MnCoZn₂ in P4/mmm / HSE06 / calculated bandgap 0.00 eV
SrPdSb₂O₆ in R3, on the lattice of SrPdBi2O6 / rSCAN / calculated bandgap 0.81 eV
cubic double perovskite barium yttrium niobate, -0.5% uniaxial strain along [111] / HSE06@PBE / calculated bandgap 4.89 eV; vs lab value: unstrained Ba2YNbO6 (Fm-3m): band gap 3.8 eV (powder, diffuse reflectance)
eta-AuSn4 in Ccce / PBEsol / calculated bandgap 0.00 eV